DFT results

| compound | symmetry | case | measured | functional | remark | result |
|---|---|---|---|---|---|---|
| PdV | Pmma | +1.5% uniaxial deformation along [100] | - | rev-vdW-DF2 | - | electronic DOS in a window of about ±0.2 eV centered on the Fermi energy 1.287 states/eV per atom; average Fermi velocity 2.698 10⁵ m/s; strain energy per atom 2.936 meV/atom; σ_uniaxial (tensile > 0) 3.827 GPa |
| Mg5Se4Te | R3m | - | - | HSE | - | mean atomic volume 27.7 Å3/atom |
| CaHgF4 | P4/mmm | - | - | AK13 | - | median optical transition energy E_med 12.19 eV |
| ClCs3F2 | P-3m1 | - | - | r2SCAN+SOC | - | me* 0.43 m₀ |
| LaS3Sc2 | P-3m1 | - | - | r²SCAN | - | mean atomic volume 20.1 Å3/atom |
| CdMgPd2 | Fm-3m | - | - | GGA-PBEsol | - | electronic DOS in a window of about ±0.2 eV centered on the Fermi energy 0.414 states/eV per atom; average Fermi velocity 7.921 10⁵ m/s; direction-averaged Drude plasma frequency 7.212 eV; product of resistivity and electron mean free path, averaged over directions 8.716 10⁻¹⁶ Ω m² |
| LiSb3O4F2 | Amm2 | - | - | LDA | doubtful: it includes the strain energy of another functional's geometry | ΔEf -1.89 eV atom⁻¹ |
| CoNiSc2Zn2Zr2 | I4mm | - | - | GGA-PBEsol | - | bulk modulus K 111 GPa |
| BeHgMgS3 | Imm2 | - | - | GGA-PBEsol | - | bulk modulus K 69 GPa |
| Ge4SiSn3 | Cm | -3% uniaxial deformation along [001] | - | HSE | - | mean atomic volume 26.5 Å3/atom |
| CdO | R3m | - | CdO (Fm-3m): volume = 12.94 Å³/atom (diffraction) | B3LYP+SOC | - | mean atomic volume 16.8 Å3/atom |
| Te4TiZr | P2/m | under +5.4% shear between [010] and [100] | - | vdW-DF3-opt1 | - | electronic DOS in a window of about ±0.2 eV centered on the Fermi energy 0.364 states/eV per atom; strain energy per atom 5.383 meV/atom; stress in shear 1.122 GPa |
| AlIn2Pd9 | Immm | +2.4% (001) biaxial strain | - | HSE | - | mean atomic volume 15.8 Å3/atom |
| In3GaNSb3 | Pm | - | - | r²SCAN | without LO-TO splitting | ω_max(Γ) 462 cm^-1 |
| cristobalite-type NOP | I2_12_12_1 | -3% (010) biaxial strain | - | HSEsol | - | calculated Eg (direct) 7.083 eV |
| Cd7S4Se2Te | Cm | - | - | SevenNet-l3i5 (machine-learned potential) | - | ΔEf -0.61 eV atom⁻¹ |
| Bi4CaO8Sr | Cm | -1.2% (100) biaxial strain | - | r2SCAN+D3(BJ) | - | min. optical phonon freq. at Γ (imag. as negative) 35.19 cm^-1 |
| KSTeY | R3m | - | - | rSCAN | - | calculated electronic band gap 1.76 eV |
| In2CuO4 | I4/mmm | - | - | HSE | without LO-TO splitting | ω_max(Γ) 785 cm^-1 |
| AuCu | I41/amd | - | AuCu (P4/mmm): volume = 14.39 Å³/atom (diffraction) | SevenNet-l3i5 (machine-learned potential) | - | mean atomic volume 15.1 Å3/atom |
| Ir3Cu | R-3m | on the lattice of Ir3Pt | - | GGA-PBEsol | - | electronic DOS in a window of about ±0.2 eV centered on the Fermi energy 0.886 states/eV per atom; average Fermi velocity 5.111 10⁵ m/s |
| Ba2NaO3 | Immm | - | - | MACE-MPA-0 (machine-learned potential) | without LO-TO splitting | ω_max(Γ) 459 cm^-1 |
| AuHfMgZn | F-43m | - | - | LDA | without LO-TO splitting | ω_max(Γ) 279 cm^-1 |
| La3OSn | Pm-3m | +0.8% (001) biaxial strain | - | SevenNet-0 (machine-learned potential) | - | mean atomic volume 26.3 Å3/atom |